Simulation summary

| formula | space group | case | functional | remark | result | measured |
|---|---|---|---|---|---|---|
| kyanite (Al$_2$SiO$_5$) | - | cadmium dopant on an aluminum site (Cd$_\text{Al}$) (site 2 of 4), site fraction 1/8 | SCAN | - | net spin moment of the cell 1 μB; largest spin moment on one atom 0.400 μB | - |
| monoclinic InCuMgTe$_3$ | Cm, No. 8 | (010) surface plane, 8.9 Å thick film | r2SCAN meta-GGA | - | electron affinity 3.66 eV | - |
| hexagonal Mo$_3$Ni$_2$O$_8$ | P6$_3$mc, No. 186 | gold dopant on a nickel site (Au$_\text{Ni}$) (6-fold site), site fraction 1/4 | B1WC | doubtful: the moment doesn't fit the electron count, so bands are partly filled on this k-mesh | calculated widest gap near the Fermi level 0.500 eV; calculated gap between filled and empty levels 0.000 eV; net spin moment of the cell 6.778 μB; largest spin moment on one atom 1.687 μB | undoped Mo3Ni2O8 (polar hexagonal A2Mo3O8 (kamiokite type), P63mc): band gap 1.7 eV (single crystal, optical transmittance) |
| monoclinic Ag$_2$RhSr$_4$ | C2/m, No. 12 | - | r2SCAN meta-GGA | - | density of states within about 0.2 eV of the Fermi level 0.571 states/eV per atom | - |
| V3GaN | Cmcm | - | DFT-LDA | - | density of states within about 0.4 eV of the Fermi level 0.789 states/eV per atom | - |
| tetragonal SnPbSe$_2$ | P4/nmm, No. 129 | (100) surface plane, 4.4 Å thick film | PET-MAD-S 1.6 (machine-learned potential) | - | surface energy 0.20 J/m² | - |
| monoclinic AlGa$_2$In$_3$Sb$_6$ | Pm, No. 6 | silicon dopant on an antimony site (Si$_\text{Sb}$) (next to 1 Ga and 3 In), site fraction 1/12 | r2SCAN meta-GGA | - | substitution energy 1.09 eV | - |
| monoclinic Sn$_3$Ge$_6$Si | Cm, No. 8 | aluminum dopant on a germanium site (Al$_\text{Ge}$) (site 2 of 6), site fraction 1/18 | r2SCAN meta-GGA | - | density of states within about 0.4 eV of the Fermi level 0.148 states/eV per atom | - |
| orthorhombic SnPd$_2$Ca | Pmmn, No. 59 | neutral palladium-site vacancy (V$_\text{Pd}$), 32-atom supercell, elemental reference states | DFT (PBEsol) | - | formation energy 0.98 eV | - |
| trigonal AlGa$_2$Ni$_3$ | P$\bar{3}$m1, No. 164 | - | r²SCAN+SOC | - | density of states within about 0.4 eV of the Fermi level 0.433 states/eV per atom | - |
| Bi2Si3O9 | P63/m | Ir substituting for Bi, 1 in 4 | HSE06 hybrid DFT | - | calculated widest gap near the Fermi level 3.456 eV; calculated gap between filled and empty levels 3.456 eV | - |
| BaCaZnSb2 | Cmc21 | neutral Zn vacancy, 30-atom cell, from the pure elements | DFT (PBEsol) | - | formation energy 1.51 eV | - |
| triclinic Sb$_6$S$_2$Se$_4$Te$_3$ | P1, No. 1 | neutral antimony antisite on the selenium site (Sb$_\text{Se}$) (site 1 of 4), 30-atom supercell, elemental reference states | r²SCAN+D3(BJ) | - | formation energy 0.79 eV | - |
| AlSrSiH | - | (11$\bar{2}$0)-cut slab, roughly 8 Å in thickness, outermost H sites occupied by Cl | rev-vdW-DF2 | - | electron affinity 3.89 eV | - |
| cubic PdPS | P2$_1$3, No. 198 | neutral native phosphorus interstitial (P$_\text{i}$), 24-atom host supercell | r2SCAN meta-GGA | - | density of states within about 0.4 eV of the Fermi level 0.406 states/eV per atom | - |
| rhombohedral NiBa$_3$O$_4$ | R$\bar{3}$c, No. 167 | tungsten dopant on a nickel site (W$_\text{Ni}$), site fraction 1/4 | DFT (PBEsol) | - | lattice constant a 7.796 Å; lattice constant c 16.56 Å; mean distance from the doped site to its 3 nearest neighbours 1.811 Å; change in volume per atom 1.861 % | - |